compound	space group	case	theory	volume [Å³/atom]	lab value
vacancy-ordered double perovskite caesium hexachloroplumbate(IV)	-	-	PBEsol+D3(BJ)	28.8	volume = 31.57 Å³/atom (diffraction)
Zn₂SeTe	P4̄m2, No. 115	at 2 GPa	PET-MAD-S 1.6 (machine-learned potential)	24.7	-